formula  symmetry  method  volume [Å³/atom]  experimental value
zinc cadmium oxide (ZnCd3O4)  Pm-3m, #221  MACE-MPA-0 (machine-learned potential)  12.9  -
Si5CGe4  R3m, #160  MACE-MPA-0 (machine-learned potential)  19.6  -
ScInN2  Pmmn  DFT-LDA  11.5  -
In2SbAs  P-4m2, #115  optB88-vdW  33.3  -
Sc2TaNbO8  P2  GGA-PBEsol  11.6  -
W2CoB2  Immm  MACE-MPA-0 (machine-learned potential)  10.4  volume = 10.26 Å³/atom (diffraction)
GeCSi6  Cm, #8  PET-MAD-S 1.6 (machine-learned potential)  17.6  -
magnesium indium arsenide (MgIn2As)  Cm, #8  PET-OMat-S (machine-learned potential)  25.4  -